orthorhombic TiWSiGe (Pmm2, orthorhombic) by PET-OMAD-S (machine-learned potential) => formation energy -0.27 eV per atom
Sn3WS4Se4, sheet, on the lattice of Mo3WS4Se4 by DFT (PBE) => electronic density of states near the Fermi level (within about 0.2 eV) 0.516 states/eV per atom
hexagonal Ni3CuBi2 (P-6m2, hexagonal) by DFT (PBE) => volume per atom 16.5 Å^3/atom
rhombohedral BaTiO3, -2.4% uniaxial strain along [1-100] by DFT-LDA => calculated smallest valence-to-conduction band gap at the same k-point 2.934 eV [measured: unstrained BaTiO3 (tetragonal, P4mm): smallest direct gap 3.13 eV (single crystal, 298 K, from k^2 extrapolation, optical absorption edge)]
orthorhombic InAl3Sb2As2 (Amm2, orthorhombic) by MACE-MPA-0 (machine-learned potential) => formation energy -0.25 eV per atom
cubic HfPtSi (F-43m, cubic) by MACE-MPA-0 (machine-learned potential) => GH 62.92 GPa, Hill Young's modulus EH 169.8 GPa, elastic stiffness c11 256.8 GPa, elastic stiffness c12 153.0 GPa, elastic stiffness c44 71.60 GPa, polycrystalline Poisson's ratio ν (Hill average) 0.349
2H-NbS2, at 4 GPa by rev-vdW-DF2 (remark: without LO-TO splitting) => highest phonon wavenumber at q = 0 (without LO–TO splitting) 404 cm⁻¹ [measured: NbS2 (3-layer polytype, R3m) at ambient pressure: highest zone-centre phonon 450 cm⁻¹ (Raman spectroscopy)]
hexagonal BaH2 (P6_3/mmc, hexagonal) by GW (G0W0 from PBE) => calculated Eg 3.07 eV
cubic Ni (Fm-3m, cubic) by DFT (PBEsol) => D_calc 9.397 g/cm³, average distance from each atom to its closest neighbor 2.448 Å, a 3.462 Å, average distance from the Ni site to its 12 nearest neighbors 2.448 Å [measured: density 8.9 g/cm³ (fcc, 298 K), a = 3.518 Å (fcc)]
half-Heusler VRuSb by DFT (PBE) => volume per atom 18.3 Å^3/atom
Ta2VSi6 (C222), -3% biaxial strain in the (001) plane by DFT-LDA => electronic density of states near the Fermi level (within about 0.2 eV) 0.433 states/eV per atom
VS2, two-dimensional structure by DFT (PBE) (remark: doubtful) => magnetization M 0.09 Bohr magnetons per atom
cubic BaSrCrBiSe6 (F-43m, cubic) by LDA+U => electronic density of states near the Fermi level (within about 0.2 eV) 0.610 states/eV per atom, spin polarization near EF -4.42 %, largest single-site spin moment (m_max) 3.121 μB
trigonal Mo3VS7Se (P3m1, trigonal), -1.5% biaxial strain in the (0001) plane by DFT-LDA => calculated Eg 0.00 eV
Ti2MnCo (P4/mmm) by r2SCAN meta-GGA (remark: doubtful: it includes the strain energy of another functional's geometry) => formation energy -0.28 eV per atom
PdNi3 (Cmmm) by DFT (PBE) => bulk modulus K 184 GPa